Compound & Symmetry & Case & Method & Remark & Result & experimental value \\
\hline
orthorhombic yttrium orthoaluminate & Imma & - & DFT (PBEsol) & - & lowest Γ-point phonon frequency excluding acoustic modes (imaginary reported as negative) 118.5 1/cm; average high-frequency dielectric constant 4.259 & YAlO3 (orthorhombic distorted perovskite (Pbnm), Pnma): electronic permittivity 3.7 (single crystal, along c, 300 K, spectroscopic ellipsometry) \\
trigonal Mg$_{3}$Cd$_{3}$SeTe$_{5}$ & P3m1 & - & PET-MAD-S 1.6 (machine-learned potential) & - & lowest Γ-point phonon frequency excluding acoustic modes (imaginary reported as negative) 17.80 1/cm & - \\
YMn3Nb3Ge6 & P6mm & - & MACE-MPA-0 (machine-learned potential) & - & lowest Γ-point phonon frequency excluding acoustic modes (imaginary reported as negative) 55.10 1/cm & - \\
Zr2AuCuSi4 & P-4m2 & - & PET-MAD-S 1.6 (machine-learned potential) & - & lowest Γ-point phonon frequency excluding acoustic modes (imaginary reported as negative) 98.43 1/cm & - \\
rhombohedral V$_{3}$CN$_{2}$ & R32 & - & MACE-MPA-0 (machine-learned potential) & - & lowest Γ-point phonon frequency excluding acoustic modes (imaginary reported as negative) 200.4 1/cm & - \\
tetragonal strontium hafnate & P4/mbm & - & PET-OMAD-S (machine-learned potential) & - & lowest Γ-point phonon frequency excluding acoustic modes (imaginary reported as negative) 35.33 1/cm & - \\
Ba2PbHfO6 & P4/mmm & - & MACE-MPA-0 (machine-learned potential) & - & lowest Γ-point phonon frequency excluding acoustic modes (imaginary reported as negative) 68.49 1/cm & - \\
trigonal Ge$_{3}$Sn & P3m1 & - & DFT-LDA & - & lowest Γ-point phonon frequency excluding acoustic modes (imaginary reported as negative) 37.70 1/cm & - \\
SrCaHf2O6 & I-42m & - & DFT-LDA & - & lowest Γ-point phonon frequency excluding acoustic modes (imaginary reported as negative) -138.4 1/cm & - \\
orthorhombic vanadium(III) oxide chloride & Pmmn & +0.75% equibiaxial strain in (001) & rVV10 & - & lowest Γ-point phonon frequency excluding acoustic modes (imaginary reported as negative) -148.5 1/cm & - \\
cubic Ir-Al compound Ir$_{3}$Al & Pm$\bar{3}$m & at the lattice parameters of Ir$_{3}$In & rev-vdW-DF2 & - & lowest Γ-point phonon frequency excluding acoustic modes (imaginary reported as negative) 58.76 1/cm & - \\
tetragonal ZrTiN$_{2}$ (zirconium titanium nitride) & P4/mmm & P = 6 GPa & r2SCAN meta-GGA & - & lowest Γ-point phonon frequency excluding acoustic modes (imaginary reported as negative) 231.3 1/cm & - \\
orthorhombic TaNb$_{2}$P$_{3}$ (tantalum niobium phosphide) & Immm & - & MACE-MPA-0 (machine-learned potential) & - & lowest Γ-point phonon frequency excluding acoustic modes (imaginary reported as negative) -81.38 1/cm & - \\
orthorhombic BTO & - & uniaxially strained by +1% along [010] & DFT (PBE) & - & lowest Γ-point phonon frequency excluding acoustic modes (imaginary reported as negative) 85.16 1/cm; average high-frequency dielectric constant 5.468; static refractive index n(0) averaged over directions 2.338 & unstrained BaTiO3 (P4mm): electronic permittivity 5.76 (approximate, square of visible refractive index 2.4); unstrained BaTiO3 (orthorhombic, Amm2): refractive index 2.395 (at 589 nm, least principal value) \\
tetragonal Co-Ir compound Co$_{2}$Ir & I4/mmm & - & DFT (PBE) & not the ground state & lowest Γ-point phonon frequency excluding acoustic modes (imaginary reported as negative) 131.8 1/cm & - \\
InGaSb2 & P3m1 & -1% biaxial strain in the (0001) plane & DFT (PBEsol) & - & lowest Γ-point phonon frequency excluding acoustic modes (imaginary reported as negative) 30.00 1/cm & - \\